DFT results

compound  space group  case  theory  result  experiment
MgWRh2  P4/mmm  Zr substituting for W, 1 in 8  PET-MAD-S 1.6 (machine-learned potential)  substitution energy -1.69 eV  -
VY2O5  C2/c  point defect P_V, substituted fraction x = 1/4  r2SCAN+D3(BJ)  net spin moment of the cell 4 μB; largest spin moment on one atom 1.064 μB  -
Zr2B  C2/m  -  DFT (PBEsol)  density of states within about 0.4 eV of the Fermi level 0.739 states/eV per atom; shear modulus (Hill average) 71.65 GPa; Young's modulus (Hill average) 181.7 GPa; Poisson's ratio (Hill average) 0.268; longitudinal speed of sound in a polycrystal 5.883 km/s; transverse speed of sound in a polycrystal 3.311 km/s  -
MnGe  P213  -  DFT (PBEsol)  net moment 0.93 μB per atom  saturation moment per atom = 1 μB (cubic B20 (FeSi type), ceramic, high-field magnetisation)
Au5Hf  C2/m  -  DFT (r2SCAN)  volume 18.0 Å³ per atom  -
HfZr2Ru3  P-3m1  (10-10) surface, 3.9 Å film  DFT (PBEsol)  density of states within about 0.2 eV of the Fermi level 1.006 states/eV per atom  -
Bi2In3Ba  C2/m  (001) face, 7.9 Å slab  r2SCAN+SOC  calculated band gap 0.00 eV  -
Rh2CsAs2  I4/mmm  (101) face, 11.5 Å slab  DFT (LDA)  density of states within about 0.2 eV of the Fermi level 0.486 states/eV per atom  -
Bi8Te9S3  Pm  -  r2SCAN+D3(BJ)  energy of formation -0.26 eV per atom  -
IrPt  I41/amd  (001) surface, 7.8 Å film  DFT (PBEsol)  surface energy 2.74 J/m²  -
La2Cu2GeSn  P-6m2  point defect Ga_Ge, substituted fraction x = 1/4  DFT (PBEsol)  density of states within about 0.4 eV of the Fermi level 0.575 states/eV per atom  -
MoTa7  R-3m  -  DFT (PBEsol)  lowest optical phonon at the zone centre (negative if imaginary) 77.80 cm⁻¹  -